Q: What does r²SCAN+rVV10 give for Cl4 F2 Ir1 Rb2 in C2/m?
A: The volume is 24 Å³ per atom.

Q: What does r²SCAN give for Pd1 Sc2 Si2 in C2/m?
A: The volume is 17 Å³ per atom.

Task: estimate the r²SCAN result for Sn3O(PO4)3 in P21/m.
Answer: volume 14 Å³ per atom

Task: estimate the r²SCAN+rVV10 result for C14H15FN4O4 in P-1.
Answer: volume 9 Å³ per atom

Q: What does r²SCAN+U give for Ba1 Co4 O12 Sr3 in P1?
A: The volume is 13 Å³ per atom.

Task: estimate the r²SCAN result for Al1 C2 Ta4 in Cmcm.
Answer: volume 14 Å³ per atom

Task: estimate the r²SCAN result for Cu4 Ga3 La2 Pd1 in P-4m2.
Answer: volume 18 Å³ per atom

Measurements on C12H16NiS8 (P1) find a volume of 12.28 Å³/atom (293 K, diffraction).
Q: What does r²SCAN+rVV10 give for C12H16NiS8 in P1?
A: The volume is 12 Å³ per atom.

Q: What does r²SCAN give for B6 Co2 Y5 in R-3m?
A: The volume is 15 Å³ per atom.

Q: What does r²SCAN give for Ge2 Li3 Pt2 in R-3m?
A: The volume is 15 Å³ per atom.

Q: What does r²SCAN+rVV10 give for S3 Sb16 in R-3m?
A: The volume is 29 Å³ per atom.

Task: estimate the r²SCAN result for Sc3AuZn2 in P-3m1.
Answer: volume 19 Å³ per atom

Task: estimate the r²SCAN result for Al2 Mg1 Ni1 in Cmcm.
Answer: volume 16 Å³ per atom

Q: What does r²SCAN+rVV10 give for Br6 Cs1 Na2 Sb1 in R3?
A: The volume is 34 Å³ per atom.

Q: What does r²SCAN+rVV10 give for Br4 Cs2 I2 Zr1 in I4/mmm?
A: The volume is 38 Å³ per atom.

Q: What does r²SCAN+U+rVV10 give for C4H8K2N4NiO10 in P2_1/c?
A: The volume is 10 Å³ per atom.

Task: estimate the r²SCAN result for Ag1 Co1 Pd2 Sc4 in R-3m.
Answer: volume 18 Å³ per atom

Q: What does r²SCAN give for Sr5Sn4 in C2/m?
A: The volume is 36 Å³ per atom.

Task: estimate the r²SCAN+U result for F12 Na1 Tl2 V3 in R-3m.
Answer: volume 16 Å³ per atom

Task: estimate the r²SCAN+rVV10 result for Ba2 Bi4 Pt3 Rh1 in P-4m2.
Answer: volume 26 Å³ per atom

Q: What does r²SCAN give for Ag1 Ca2 Pt1 in P2_1/m?
A: The volume is 24 Å³ per atom.

Task: estimate the r²SCAN+U result for strontium molybdate(IV) in P2_1/m.
Answer: volume 13 Å³ per atom

Task: estimate the r²SCAN+rVV10 result for C12H15O2S4Sb in P-1.
Answer: volume 12 Å³ per atom

As measured, C4H10Cl4MoO2 (Cc) has a volume of 12.71 Å³/atom (100 K, diffraction).
Q: What does r²SCAN+rVV10 give for C4H10Cl4MoO2 in Cc?
A: The volume is 12 Å³ per atom.

Q: What does r²SCAN give for Li3 Mg2 S6 Sb1 in C2/m?
A: The volume is 18 Å³ per atom.

Task: estimate the r²SCAN+rVV10 result for Bi1 F6 O2 in P-1.
Answer: volume 13 Å³ per atom

Q: What does r²SCAN+rVV10 give for N1 Ta1 Te1 in R-3m?
A: The volume is 19 Å³ per atom.

As measured, Bi1 K3 Te3 (P213) has a volume of 39.82 Å³/atom (diffraction).
Q: What does r²SCAN+rVV10 give for Bi1 K3 Te3 in P2_13?
A: The volume is 39 Å³ per atom.

Q: What does r²SCAN+U give for Mn1 O24 P6 Sn2 Ti3 in R3?
A: The volume is 13 Å³ per atom.

Q: What does r²SCAN give for B1 La1 Rh4 in P6/mmm?
A: The volume is 16 Å³ per atom.

Q: What does r²SCAN+rVV10 give for Bi2 Mg1 Sr1 in P4/nmm?
A: The volume is 32 Å³ per atom.

Task: estimate the r²SCAN result for V5Ni7 in C2/m.
Answer: volume 11 Å³ per atom